DFT results

At the r2SCAN level, TiTaSi4 (space group Amm2) shows a theoretical bandgap of 0.00 eV.

According to r2SCAN, ScInSiGeO7 (space group C2) (C2 configuration, 0% heteroatomic pairs) has a theoretical bandgap of 3.76 eV.

According to LDA, hexagonal lanthanum oxide (space group P-3m1) (+1.5% axial strain in the [1-100] direction) has a theoretical bandgap of 3.64 eV. As measured, unstrained La2O3 (P-3m1) has a band gap of 5.4 eV.

According to PBEsol0, Ge2SnC3 (space group P3m1) has a theoretical bandgap of 1.42 eV.

According to revPBE+U, NaCl-type ytterbium telluride has a theoretical bandgap of 0.00 eV. As measured, YbTe (Fm-3m) has an optical gap of 1.8 eV (optical absorption).

According to PBE, MnCoS (space group F-43m) has a theoretical bandgap of 0.00 eV.

At the HSE06+D3(BJ) level, ordered Cd0.5Zn0.5S (space group P3m1) shows a theoretical bandgap of 2.58 eV.

At the HSE06@PBE level, NaPSeTe (space group P3m1) shows a theoretical bandgap of 0.29 eV.

At the SCAN level, InGaAsP (space group Cm) ((010)-plane biaxial strain: -1%) shows a theoretical bandgap of 0.48 eV.

According to HSE06, WMoS4 (space group P-6m2) has a theoretical bandgap of 1.48 eV. Measurements on WMoS4 (alloy, P63/mmc) find a band gap of 1.4 eV (photoluminescence at ambient conditions).

According to PBE, LuNbMo4 (space group F-43m) has a theoretical bandgap of 0.00 eV.

At the PBEsol level, GeHf5N8 (space group I-4) ((001)-plane biaxial strain: +1%) shows a theoretical bandgap of 1.76 eV.

At the PBE0 level, RbZn4As3 (space group P4/mmm) ((001)-plane biaxial strain: -1.5%) shows a theoretical bandgap of 1.46 eV. In the lab, unstrained RbZn4As3 (P4/mmm) shows a band gap of 0.58 eV (polycrystal, Arrhenius fit of intrinsic resistivity above 595 K).

According to HSE06@PBE, beta-germanium telluride has a theoretical bandgap of 0.50 eV. Measurements on GeTe (R3m) find an optical gap of 0.5 eV.

According to r2SCAN, ordered Ge0.375Si0.625 (space group Cm) has a theoretical bandgap of 0.74 eV.

According to AM05, bismuth scandate (BiScO3) (space group R3m) has a theoretical bandgap of 2.76 eV.

According to GW (G0W0 from PBE), LaBi2O4Cl (space group P4/mmm) has a theoretical bandgap of 1.92 eV. In the lab, LaBi2O4Cl (P21/c) shows a band gap of 2.79 eV (powder, optical absorption edge).

At the rSCAN level, K2PdO2 (space group Immm) (with the lattice vectors of Ag2PdO2) shows a theoretical bandgap of 1.80 eV.

According to mBJ, MgCd3Zn3O7 (space group Cm) (-1.6% axial strain in the [001] direction) has a theoretical bandgap of 2.03 eV.

At the PBEsol level, B2 CuZr ((111)-plane biaxial strain: -2%) shows a theoretical bandgap of 0.00 eV.

At the PBE level, a sheet of As2Te3 shows a theoretical bandgap of 0.78 eV.

At the HSE06@PBE level, Ge6SSe2Te3 (space group C2) ((001)-plane biaxial strain: +1%) (remark: doubtful: the step to a band edge, which was taken from another method's bands, may not hold here) shows a theoretical bandgap of 0.57 eV.

According to GLLB-SC, fluorite lead fluoride (external pressure of 2.5 GPa) has a theoretical bandgap of 7.16 eV. As measured, PbF2 (cubic, Fm-3m) at ambient pressure has a band gap of 5.0 eV.

According to GW (G0W0 from PBEsol), SnSiO4 (space group Cmmm) (on the lattice of GeSiO4) has a theoretical bandgap of 6.46 eV.